Task: estimate the DFT (PBE) result for Pb substituting for Hf in HfZrTi2N4 [I4/mmm] (1 in 4) (remark: doubtful: it includes the strain energy of another functional's geometry).
Answer: substitution energy 8.69 eV

Q: What does DFT (r2SCAN) give for trirutile MgBi2O6?
A: The second-order elastic constant C13 is 102.4 GPa, the second-order elastic constant C33 is 294.2 GPa and the second-order elastic constant C44 is 69.64 GPa.

Q: What does DFT (PBE) give for magnesium phosphide (11-20) [#164] (12.4-Å-thick slab)?
A: The IP is 4.29 eV.

Task: estimate the r2SCAN+rVV10 result for AlIn2GaN2As2 [P2] (remark: doubtful).
Answer: DOS within ~0.4 eV of EF 0.119 states/eV per atom

Q: What does DFT-LDA give for ZrTe2 [P-3m1] (remark: doubtful: it includes the strain energy of another functional's geometry)?
A: The ΔHf is -0.90 eV atom⁻¹.
In experiments on it, the formation enthalpy is -294.1 kJ/mol (powder, 298.15 K, fluorine combustion calorimetry).

Q: What does DFT (PBEsol) give for In3PAsSb [#5]?
A: The unit-cell parameter a is 6.162 Å, the lattice constant b is 18.50 Å, the c-axis length is 4.357 Å, the density ρ is 5.409 g cm⁻³, the average distance from each atom to its closest neighbor is 2.640 Å and the Sb–neighbour distance averaged over the 4 closest atoms is 2.777 Å.

Task: estimate the PBE+D3(BJ) result for ZrNBr [R-3m].
Answer: calculated band gap 1.44 eV

Q: What does DFT (PBEsol) give for the Co_{Fe} defect in sodium ferrite [#12] (1/8 substitution) (remark: doubtful: the moment doesn't fit the electron count, so bands are partly filled on this k-mesh)?
A: The total magnetic moment per cell is 4.558 μ_B and the largest local spin magnetic moment μ_spin is 3.715 μ_B.

Q: What does r2SCAN+rVV10 give for δ-NbNi3 (100) (8.4-Å-thick slab) (remark: doubtful: it includes the strain energy of another functional's geometry)?
A: The E_surf is 2.70 J/m2.

Task: estimate the RPBE result for CoRuAl2 (110) [#123] (10.3-Å-thick slab).
Answer: DOS within ~0.2 eV of EF 0.783 states/eV per atom

Task: estimate the SevenNet-l3i5+D3(BJ) (machine-learned potential) result for Ca2HfSnO6 [#14].
Answer: ΔHf -2.95 eV atom⁻¹

Q: What does MACE-MPA-0 (machine-learned potential) give for the neutral H_{i} defect in VGe3 [#223] (32-atom host supercell, Ge-rich regime)?
A: The ΔEf is 0.85 eV.

Q: What does DFT (PBE) give for a (111)-oriented slab of Al3Ag (thickness ~9 Å, Sn replacing the outermost Ag atoms)?
A: The WF is 4.16 eV.

Task: estimate the DFT-LDA result for a sheet of SnZnSe2 [R3m] (1 layer).
Answer: calculated band gap 1.17 eV

Q: What does MACE-MPA-0 (machine-learned potential) give for YSc4N5 [I4/m] (remark: without LO-TO splitting)?
A: The highest Γ-point phonon frequency is 561 1/cm.

Task: estimate the PW91 result for a (100) film of VO2 (about 11 Å thick, with Se for the outermost O).
Answer: DOS within ~0.2 eV of EF 0.460 states/eV per atom, near-EF spin polarization 81.35 % and largest local spin magnetic moment μ_spin 1.298 μ_B

Task: estimate the PET-OMat-S (machine-learned potential) result for Si2Ge3C3 [#160].
Answer: cell volume per atom 14.0 Å3/atom

Task: estimate the DFT (PBEsol) result for the neutral C_{N} defect in HfTaCN [#160] (pure-element reservoirs, 28-atom supercell) (remark: doubtful: it includes the strain energy of another functional's geometry).
Answer: ΔEf 1.32 eV

Q: What does DFT (PBEsol) give for a (0001)-oriented slab of Zr3CN (thickness ~10 Å, O replacing the outermost C atoms)?
A: The DOS within ~0.2 eV of EF is 0.807 states/eV per atom.

Task: estimate the DFT-LDA result for a two-dimensional crystal of hafnium ditelluride [#164] (1-layer-thick film).
Answer: ΔHf -0.73 eV atom⁻¹

Task: estimate the DFT (PBEsol) result for S substituting for Se (3-fold site) in Chevrel-phase Mo6InSe8 [R-3] (1 in 16).
Answer: DOS within ~0.4 eV of EF 0.549 states/eV per atom

Task: estimate the PET-MAD-S 1.6+D3(BJ) (machine-learned potential) result for Mo4S5Te2Se [#6].
Answer: cell volume per atom 20.0 Å3/atom

Q: What does PBEsol+U give for TiHf2NbO8 [#12]?
A: The largest local spin magnetic moment μ_spin is 0.704 μ_B.

Q: What does hybrid DFT (HSE06) give for Zr substituting for Sc (site 2 of 2) in LaSc2BiO6 [R3] (25% Zr)?
A: The calculated largest Eg near the Fermi energy is 2.781 eV and the calculated highest occupied to lowest unoccupied eigenvalue gap is 0.000 eV.

Task: estimate the MEAM (force field) result for titanium [#225].
Answer: aggregate compressional wave velocity VP 6.159 km s⁻¹, S-wave velocity of the polycrystalline material 3.216 km s⁻¹ and Debye temperature from elastic constants 411.5 K
Measurements on Ti (P63/mmc) find a longitudinal speed of sound of 6070 m/s (298 K), a transverse speed of sound of 3.12 km/s and a Debye temperature of 430 K (approximate).

Task: estimate the DFT (PBE) result for SnGe (0001) [#166] (H-capped slab of thickness 7.1 Å).
Answer: calculated smallest valence-to-conduction band gap at the same k-point 0.280 eV

Q: What does GLLB-SC give for Cd6Hg2SeSTe6 [#160]?
A: The hole effective mass (harmonic mean over directions) is 0.156 m0.

Task: estimate the SevenNet-0 (machine-learned potential) result for a sheet of Ge6Te5S.
Answer: alloy formation energy referenced to the corresponding GeTe and GeS sheets 11.05 meV atom⁻¹

Q: What does AM05 give for hcp cobalt?
A: The magnetic moment per atom is 1.62 Bohr magnetons per atom.
Experimentally, Co (P63/mmc) has a saturation moment per atom of 1.715 μB (single crystal, Magnetic balance from -183 degC up).

Q: What does DFT (PBEsol) give for the neutral C_{i} defect in cubic zirconium nitride (32-atom host supercell, N-rich regime)?
A: The ΔEf is 4.32 eV.

Q: What does SevenNet-0 (machine-learned potential) give for cubic antiperovskite Ca3GeO [Pm-3m]?
A: The cell volume per atom is 21.3 Å3/atom.
When it is measured, the volume is 21.14 Å³/atom (diffraction).

Task: estimate the WC result for TaTiSi2 [#65] (remark: doubtful).
Answer: Fermi-surface average of vF 4.428 10⁵ m/s